First-principles data

MACE-MPA-0 (machine-learned potential) predicts that Ti<sub>3</sub>Hf<sub>2</sub>C<sub>2</sub>N<sub>3</sub> (space group Imm2, no. 44) (+2% (001) biaxial strain) has a volume per atom of 11 Å^3/atom. Buckingham (force field) predicts that rutile (titanium dioxide) (uniaxial [001] strain of +2.4%, laterally clamped) has a strain energy of 7.755 meV/atom and a tension-positive uniaxial stress of 10.00 GPa. r2SCAN+rVV10 gives ZrTi<sub>2</sub>NbO<sub>8</sub> (zirconium titanium niobium oxide) (space group P-1, no. 2) a theoretical E<sub>g</sub> of 0.0 eV. rev-vdW-DF2 gives RuPtP<sub>2</sub>F<sub>2</sub> (space group P3m1, no. 156) (external pressure of 1.5 GPa) a volume per atom of 16 Å^3/atom. PBEsol gives ScSb<sub>2</sub>FeO<sub>6</sub> (space group R3m, no. 160) (remark: doubtful) an electron effective mass of 2.93 m₀. CHGNet 0.3.0 (machine-learned potential) predicts that HgZnS<sub>2</sub> (mercury zinc sulfide) (space group R3m, no. 160) (-2.4% (11-20) biaxial strain) has a volume per atom of 23 Å^3/atom. PBEsol gives intermetallic MnFeCo<sub>2</sub> (space group P4mm, no. 99) (uniaxially strained by -0.5% along [100]) (remark: doubtful) a lattice parameter c of 6.975 Å, a mass density of 9.298 g/cm³, a mean nearest-neighbour distance of 2.415 Å, a minimum first-shell coordination distance d<sub>min</sub> of Co of 2.415 Å, a longest Co bond length in the first coordination shell of 2.458 Å and a mean lateral strain ε<sub>lat</sub> of 0.072 %. WC predicts that ZrNiSi<sub>2</sub> (zirconium nickel silicide) (space group P4/mmm, no. 123) has a DOS near E<sub>F</sub> (about ±0.2 eV) of 0.466 states/eV per atom and a ⟨v<sub>F</sub>⟩ of 4.816 10⁵ m/s. PBEsol gives thallium carbonate (space group C2/m, no. 12) a theoretical min. direct gap of 2.512 eV. PET-OMAD-S (machine-learned potential) predicts that YSc<sub>2</sub>In<sub>2</sub>N<sub>5</sub> (yttrium scandium indium nitride) (space group R-3m, no. 166) (+0.8% (0001) biaxial strain) has a volume per atom of 12 Å^3/atom. PBEsol predicts that CrTiHfN3 (space group P3m1) (+1% biaxial strain in the (0001) plane) has a DOS near E<sub>F</sub> (about ±0.2 eV) of 0.416 states/eV per atom, a degree of spin polarisation around E<sub>F</sub> of 9.61 % and a largest local spin magnetic moment μ<sub>spin</sub> of 2.411 μ_B. PBE gives intermetallic Ti<sub>3</sub>W<sub>9</sub>Al<sub>4</sub> (space group C2, no. 5) a minimum first-shell coordination distance d<sub>min</sub> of Ti of 2.463 Å and a longest Ti bond length in the first coordination shell of 3.149 Å. WC predicts that intermetallic Mn<sub>2</sub>Co<sub>4</sub>InAl (space group R-3m, no. 166) has a DOS near E<sub>F</sub> (about ±0.2 eV) of 0.705 states/eV per atom, a degree of spin polarisation around E<sub>F</sub> of 50.32 % and a largest local spin magnetic moment μ<sub>spin</sub> of 2.756 μ_B. PET-OMat-S (machine-learned potential) gives BaMnAsBi (space group I-4m2, no. 119) (using the BaMnSbBi cell parameters) a lowest ω<sub>opt</sub>(Γ) (< 0 if imaginary) of -59.45 cm⁻¹. PBEsol predicts that Pt<sub>7</sub>Si<sub>4</sub> (platinum silicide) (space group Imm2, no. 44) (-0.5% (100) biaxial strain) has a DOS near E<sub>F</sub> (about ±0.4 eV) of 0.321 states/eV per atom, a strain energy of 0.453 meV/atom and an average of the two in-plane principal stresses (tension taken as positive) of -0.663 GPa. GLLB-SC predicts that W<sub>3</sub>MoSe<sub>6</sub>Te<sub>2</sub> (space group P3m1, no. 156) (+0.75% (0001) biaxial strain) (remark: doubtful) has an electron effective mass of 0.57 m₀. PBE gives InAl<sub>7</sub>N<sub>8</sub> (indium aluminum nitride) (space group P3m1, no. 156) (using the GaAl<sub>7</sub>N<sub>8</sub> cell parameters) a mean nearest-neighbour distance of 1.888 Å and an average distance from the In site to its 4 nearest neighbors of 2.080 Å. MACE-MPA-0 (machine-learned potential) gives AuFeO<sub>2</sub> (gold iron oxide) (space group C2/m, no. 12) (remark: doubtful) a Debye characteristic temperature from elastic data of 337.9 K. r2SCAN+rVV10 predicts that InGa3Sb4 (space group R3m) has a theoretical E<sub>g</sub> of 0.0 eV. Experimentally, Ga0.75In0.25Sb (alloy, F-43m) has a band gap of 0.5 eV (polycrystal, 300 K, electrical and optical). PBEsol predicts that a sheet of W2VS4Se2 (remark: doubtful) has a work function φ of 5.4 eV. PET-OMAD-S (machine-learned potential) gives silica (space group Fddd, no. 70) (-0.5% (001) biaxial strain) a strain energy of 0.272 meV/atom and an average of the two in-plane principal stresses (tension taken as positive) of -0.630 GPa. PBE gives HfWO<sub>5</sub> (hafnium tungsten oxide) (space group I4mm, no. 107) (using the TiWO<sub>5</sub> cell parameters) a theoretical E<sub>g</sub> of 1.7 eV. PBE gives antimony (space group Pm-3m, no. 221) a unit cell dimension a of 3.112 Å, a mass density of 6.710 g/cm³, a mean nearest-neighbour distance of 3.112 Å, a minimum first-shell coordination distance d<sub>min</sub> of Sb of 3.112 Å and a longest Sb bond length in the first coordination shell of 3.112 Å. When Sb (Pm-3m) is measured, a = 3.16 Å (diffraction). When Sb (hexagonal, R-3m) is measured, the density is 6.69 g/cm³ (293 K). LAK predicts that Pt<sub>3</sub>Pd<sub>3</sub>GeSi<sub>2</sub> (space group P-62m, no. 189) (+2.4% (0001) biaxial strain) has a DOS near E<sub>F</sub> (about ±0.2 eV) of 0.176 states/eV per atom.